Task: estimate the DFT-HSE06 result for Mg₅S₃SeTe (Imm2) (remark: without LO-TO splitting).
Answer: highest phonon wavenumber at q = 0 (without LO–TO splitting) 382 cm⁻¹

Q: What does DFT (LDA) give for RbLi₂As (Fm3̄m)?
A: The calculated electronic band gap is 1.3 eV.

Task: estimate the DFT-r2SCAN result for KLiO (F4̄3m).
Answer: me* 0.47 mₑ

Task: estimate the DFT (LDA) result for BeCd₂HgTe₄ (I4̄2m).
Answer: calculated electronic band gap 0.8 eV

Task: estimate the DFT-PBEsol result for In₃Al₃P₂Sb₄ (P3m1) (at 6 GPa).
Answer: volume per atom 26 Å3/atom

Task: estimate the EV93 result for rubidium selenide (Fdd2).
Answer: mean clamped-ion dielectric constant 3.337 and isotropically averaged refractive index n(λ → ∞) 1.827

Experiment gives LiO (P63/mmc) a volume of 8.47 Å³/atom (diffraction).
Task: estimate the DFT-HSE06 result for lithium peroxide (P6̄m2).
Answer: volume per atom 8 Å3/atom

Q: What does PBEsol+SOC give for K₂ThPbSeS₃ (Pm) (remark: doubtful: it includes the strain energy of another functional's geometry)?
A: The E_f is -1.4 eV per atom.